Calculated properties

monoclinic Ba2Ca7Se3Te6 (Cm, monoclinic) by GW (G₀W₀@r²SCAN) -> theoretical E_g 3.03 eV
orthorhombic CaGaAl2 (Pnma, orthorhombic), (001) facet, d_slab = 16.9 Å by HSE -> theoretical E_g 0.00 eV
rhombohedral Cd4ZnSSe4 (R3m, rhombohedral), (11-20) facet, d_slab = 8.4 Å by HSE -> theoretical E_g 2.38 eV
monoclinic Sr2CaGeTe4 (P2/m, monoclinic) by HSE -> theoretical E_g 2.42 eV
monoclinic CaMg5AlGa (C2/c, monoclinic) by LDA -> theoretical E_g 0.00 eV
LiBaP (P63/mmc), (11-20) surface, 4.5 Å film by HSE -> theoretical E_g 0.70 eV
LaRhIn2 (Cmcm) by r²SCAN+SOC -> theoretical E_g 0.00 eV
monoclinic Hf2TiN3 (P21/m, monoclinic), (100) facet, d_slab = 10.8 Å by HSE -> theoretical E_g 0.00 eV
Pd5AuAl6 (P2/m), (001) surface, 13.0 Å film by GGA-PBEsol -> theoretical E_g 0.00 eV
tetragonal Zr4FeCu3 (P4/mmm, tetragonal), (110) facet, d_slab = 6.8 Å by HSE -> theoretical E_g 0.00 eV
Ni5AuIn2 (I4/mmm) by BEEF-vdW -> theoretical E_g 0.00 eV
monoclinic Mo3Se2S2Te2 (Cm, monoclinic) by DD-r²SCANH -> theoretical E_g 1.09 eV
LaPtI (P-3m1), sheet, 1 layer by r²SCAN+rVV10 -> theoretical E_g 1.40 eV
monoclinic Cu2CdGeS3Se (Cm, monoclinic), (010) facet, d_slab = 11.7 Å by HSE -> theoretical E_g 2.01 eV
orthorhombic Cr2B (Fddd, orthorhombic), (010) facet, d_slab = 7.3 Å by r²SCAN -> theoretical E_g 0.00 eV; vs measured: bulk Cr2B (Fddd): band gap = 0 eV (a metal, no gap)
Cs2OsCl5Br (I4mm) by HSE (remark: doubtful: the cell's symmetry or starting geometry may have kept it from a lower structure) -> theoretical E_g 0.00 eV
cubic Rb2PtH6 (Fm-3m, cubic), (110) facet, d_slab = 8.9 Å by HSE -> theoretical E_g 4.95 eV
tetragonal HfTiMnRh (P4mm, tetragonal) by HSE -> theoretical E_g 0.00 eV
rhombohedral ScZrPSe (R3m, rhombohedral), (11-20) facet, d_slab = 9.2 Å by HISS -> theoretical E_g 0.00 eV
monoclinic Au6Ag2In (C2/m, monoclinic), (010) facet, d_slab = 8.3 Å by EV93 -> theoretical E_g 0.00 eV
scheelite-type ScVO4 (I41/a), (101) surface, 8.8 Å film by HSE -> theoretical E_g 4.39 eV; vs measured: bulk ScVO4 (I41/amd): optical gap = 3.49 eV (77 K, lowest band of the luminescence excitation spectrum)
orthorhombic CdHg3STe3 (Pmm2, orthorhombic) by GGA-PBEsol -> theoretical E_g 0.00 eV
tetragonal PbSn4S5 (I4, tetragonal), (100) facet, d_slab = 4.6 Å by HISS (remark: doubtful: the cells may differ in a second way, such as a distortion that only some of them made, so their differences needn't come from the stated change) -> theoretical E_g 1.17 eV
triclinic ordered Ir2Te0.75S2.25 (P1, triclinic) by optB88-vdW -> theoretical E_g 0.22 eV